According to DFT (PBEsol), AlCoPtNi (#47) (-1% uniaxial strain along [001]) has a net magnetic moment μ of 0.42 μB per atom.
According to r2SCAN meta-GGA, Mn (#229) has a net magnetic moment μ of 1.19 μB per atom.
According to DFT (PBEsol), CaCo$_4$O$_8$ (#166) (+1% uniaxial strain along [0001]) has a net magnetic moment μ of 0.15 μB per atom.
According to DFT-LDA, MoBiF (P-6m2) has a net magnetic moment μ of 0.35 μB per atom.
At the DFT-LDA level, MgMn$_6$Ga$_6$ (#191) (remark: doubtful) shows a net magnetic moment μ of 0.48 μB per atom.
At the DFT (PBEsol) level, MnFe$_2$Al (#139) (at 12 GPa) shows a net magnetic moment μ of 0.00 μB per atom. As measured, MnFe2Al (Fm-3m) at ambient pressure has a saturation moment per atom of 0.395 μB (magnetization).
According to DFT (PBEsol), Ti$_3$Co$_3$GeSi$_2$ (#189) has a net magnetic moment μ of 0.00 μB per atom.
At the DFT (PBEsol) level, MoV$_3$O$_8$ (#12) (+1.5% biaxial strain in the (001) plane) shows a net magnetic moment μ of 0.35 μB per atom.
According to RPBE, fcc Ni (-2.25% uniaxial strain along [110]) has a net magnetic moment μ of 0.66 μB per atom. When unstrained Ni (fcc, Fm-3m) is measured, the saturation moment per atom is 0.606 μB (0 K).
At the DFT (PBEsol) level, TiNbO4 (R-3m) shows a net magnetic moment μ of 0.16 μB per atom.
At the WC level, YCo$_4$B (#191) (spins ferromagnetic) shows a net magnetic moment μ of 0.57 μB per atom. Experimentally, YCo4B (P6/mmm) has a saturation moment per atom of 0.443 μB.
According to r2SCAN meta-GGA, Mn4Se3Te (Pmm2) (-3.6% uniaxial strain along [100]) has a net magnetic moment μ of 0.00 μB per atom.
According to r2SCAN meta-GGA, TlCrRhO$_4$ (#15) has a net magnetic moment μ of 0.00 μB per atom.
According to DFT (PBE), VNbO$_4$ (#119) (spins alternating (101) planes) has a net magnetic moment μ of 0.00 μB per atom.
At the PBE+U level, Pb$_3$V$_2$Ge$_4$O$_{14}$ (#150) shows a net magnetic moment μ of 0.17 μB per atom.
At the SCAN level, Li$_2$CoSnS$_4$ (#42) shows a net magnetic moment μ of 0.00 μB per atom.